* monoclinic TiNaPO5 [C2/c]: r2SCAN meta-GGA E_f -2.86 eV per atom
* SrMn2Al9 [P6/mmm]: PET-OMat-S (machine-learned potential) (remark: doubtful: it relaxed to a cell whose proportions differ from the given one's by over 8%) E_f -0.23 eV per atom
* orthorhombic GeIrSi [Pnma]: GGA-PBEsol E_f -0.33 eV per atom
* tetragonal Au3CuZr2 [P4mm]: r2SCAN meta-GGA E_f -0.51 eV per atom
* rhombohedral In3AlGe4O14 [R-3m]: r2SCAN meta-GGA E_f -1.96 eV per atom
* hexagonal Bi2SnHf6 [P-62m]: PET-OMat-S (machine-learned potential) E_f -0.11 eV per atom
* ZnCu7 [Fm-3m]: RPA@r2SCAN (remark: doubtful: it includes the strain energy of another functional's geometry) E_f -0.05 eV per atom
* tetragonal GePbC [I-4m2]: GGA-PBEsol E_f 0.91 eV per atom
* cubic Cd7Pt [Fm-3m]: HSE06 hybrid DFT (remark: doubtful: it includes the strain energy of another functional's geometry) E_f -0.08 eV per atom
* trigonal Ge2Mg2SeTe3 [P3m1]: DFT-LDA (remark: doubtful: it includes the strain energy of another functional's geometry) E_f -0.30 eV per atom
* RuGa2 [P4/mmm]: WC (remark: doubtful: it includes the strain energy of another functional's geometry) E_f -0.21 eV per atom [experiment: RuGa2 (Fddd): formation enthalpy = -123 kJ/mol (powder, high-temperature direct synthesis calorimetry)]
* tetragonal NbSc2Mg2 [I4/mmm]: PET-MAD-S 1.6 (machine-learned potential) E_f 0.03 eV per atom